{"formula": "ordered Mo0.5W0.5Ge2", "sg": "Cmmm, No. 65", "case": "external pressure of 9 GPa", "xc": "PET-OMat-S (machine-learned potential)", "remark": "without LO-TO splitting", "highest Γ-point phonon frequency [cm-1]": 269}
{"formula": "SrAl4O7", "sg": "C2/c", "case": "+1% uniaxial strain along [010]", "xc": "r2SCAN", "remark": "without LO-TO splitting", "highest Γ-point phonon frequency [cm-1]": 955}
{"formula": "PtNi2Ge3", "sg": "P4/mmm", "xc": "LDA", "remark": "without LO-TO splitting", "highest Γ-point phonon frequency [cm-1]": 203}
{"formula": "ScBiO4", "sg": "C2/c, No. 15", "xc": "r2SCAN", "remark": "without LO-TO splitting", "highest Γ-point phonon frequency [cm-1]": 646}
{"formula": "As4Se3", "sg": "R-3m", "case": "at 3 GPa", "xc": "rVV10", "remark": "without LO-TO splitting", "highest Γ-point phonon frequency [cm-1]": 258}
{"formula": "CsK4CuO2S", "sg": "P4/mmm, No. 123", "xc": "HISS+SOC", "remark": "without LO-TO splitting", "highest Γ-point phonon frequency [cm-1]": 650}
{"formula": "V2MoO8", "sg": "Cmm2", "case": "-2.25% uniaxial strain along [010]", "xc": "PBEsol", "remark": "without LO-TO splitting", "highest Γ-point phonon frequency [cm-1]": 992}
{"formula": "PF3", "sg": "Ama2, No. 40", "case": "external pressure of 1.5 GPa", "xc": "HSE06+D3(BJ)", "remark": "without LO-TO splitting", "highest Γ-point phonon frequency [cm-1]": 869}
{"formula": "Nb3Ru4Cu", "sg": "I4/mmm, No. 139", "xc": "SevenNet-l3i5 (machine-learned potential)", "remark": "without LO-TO splitting", "highest Γ-point phonon frequency [cm-1]": 213}
{"formula": "ordered NaInS1.5Te0.5", "sg": "C2, No. 5", "xc": "PBEsol", "remark": "without LO-TO splitting", "highest Γ-point phonon frequency [cm-1]": 321}
{"formula": "CaMg2PAs", "sg": "P3m1, No. 156", "xc": "HSE06", "remark": "without LO-TO splitting", "highest Γ-point phonon frequency [cm-1]": 310}
{"formula": "LaIrNi", "sg": "Imma, No. 74", "xc": "PBEsol", "remark": "without LO-TO splitting", "highest Γ-point phonon frequency [cm-1]": 234}
{"formula": "Sr2OI2", "sg": "Ibam, No. 72", "case": "-1% isotropic strain within the (100) plane", "xc": "PBEsol", "remark": "without LO-TO splitting", "highest Γ-point phonon frequency [cm-1]": 455}
{"formula": "Ba2VO4", "sg": "I4/mmm, No. 139", "case": "+3% isotropic strain within the (100) plane", "xc": "PBEsol", "remark": "without LO-TO splitting", "highest Γ-point phonon frequency [cm-1]": 493}
{"formula": "chalcopyrite CuTlSe2", "case": "keeping the CuInSe2 lattice", "xc": "LDA", "remark": "without LO-TO splitting", "highest Γ-point phonon frequency [cm-1]": 248}
{"formula": "Sc3Ag2Zn", "sg": "P4/mmm, No. 123", "xc": "MACE-MPA-0 (machine-learned potential)", "remark": "without LO-TO splitting", "highest Γ-point phonon frequency [cm-1]": 175}
{"formula": "InGeGaTe3", "sg": "I4mm, No. 107", "case": "+2% isotropic strain within the (100) plane", "xc": "PET-OMat-S (machine-learned potential)", "remark": "without LO-TO splitting", "highest Γ-point phonon frequency [cm-1]": 149}
{"formula": "LaBi2O4Cl", "sg": "P4/mmm, No. 123", "xc": "r2SCAN", "remark": "without LO-TO splitting", "highest Γ-point phonon frequency [cm-1]": 517}
{"formula": "LiRuF6", "sg": "P312, No. 149", "case": "biaxially strained by +2.4% in the (0001) plane, cell otherwise fixed", "xc": "PBEsol", "remark": "without LO-TO splitting", "highest Γ-point phonon frequency [cm-1]": 636}
{"formula": "Sr2CN2F2", "sg": "P-3m1, No. 164", "case": "-1% uniaxial deformation along [1-100]", "xc": "optB88-vdW", "remark": "without LO-TO splitting", "highest Γ-point phonon frequency [cm-1]": 2073}
{"formula": "ordered K0.5Na1.5PtH2", "sg": "P-4m2, No. 115", "xc": "r2SCAN", "remark": "without LO-TO splitting", "highest Γ-point phonon frequency [cm-1]": 2039}
{"formula": "YAgP", "sg": "P-6m2", "xc": "SevenNet-0 (machine-learned potential)", "remark": "without LO-TO splitting", "highest Γ-point phonon frequency [cm-1]": 237}
{"formula": "infinite-layer CaCuO2", "xc": "PBEsol+D4", "remark": "without LO-TO splitting", "highest Γ-point phonon frequency [cm-1]": 612, "measured": "CaCuO2 (infinite-layer, P4/mmm): highest zone-centre phonon 573 cm⁻¹ (film, 300 K, infrared reflectivity)"}
{"formula": "ordered Ga0.4Al0.6N", "sg": "I4/mmm, No. 139", "case": "external pressure of 8 GPa", "xc": "PBEsol", "remark": "without LO-TO splitting", "highest Γ-point phonon frequency [cm-1]": 790}
{"formula": "CsSrH2F", "sg": "P4/mmm, No. 123", "xc": "PBEsol", "remark": "without LO-TO splitting", "highest Γ-point phonon frequency [cm-1]": 1059}
{"formula": "MgPdZn", "sg": "Amm2, No. 38", "xc": "PET-MAD-S 1.6 (machine-learned potential)", "remark": "without LO-TO splitting", "highest Γ-point phonon frequency [cm-1]": 307}
{"formula": "TaRh", "sg": "Pmma", "case": "on the lattice of MoRh", "xc": "HISS", "remark": "without LO-TO splitting", "highest Γ-point phonon frequency [cm-1]": 266}
{"formula": "ZrMo2O8", "sg": "Pmn21", "case": "-1.6% biaxial strain in the (001) plane", "xc": "r2SCAN", "remark": "without LO-TO splitting", "highest Γ-point phonon frequency [cm-1]": 1021}
{"formula": "InGeSb2", "sg": "R-3m, No. 166", "xc": "PET-OMat-S (machine-learned potential)", "remark": "without LO-TO splitting", "highest Γ-point phonon frequency [cm-1]": 104}
{"formula": "scrutinyite (PbO2)", "case": "-0.5% uniaxial deformation along [100]", "xc": "r2SCAN", "remark": "without LO-TO splitting", "highest Γ-point phonon frequency [cm-1]": 624, "measured": "unstrained PbO2 (P42/mnm): highest zone-centre phonon 653 cm⁻¹ (Raman)"}
{"formula": "Ca2BeN2", "sg": "I4/mmm", "xc": "PBEsol", "remark": "without LO-TO splitting", "highest Γ-point phonon frequency [cm-1]": 1208}
{"formula": "Co2Si", "sg": "Fm-3m, No. 225", "xc": "LDA", "remark": "without LO-TO splitting", "highest Γ-point phonon frequency [cm-1]": 450}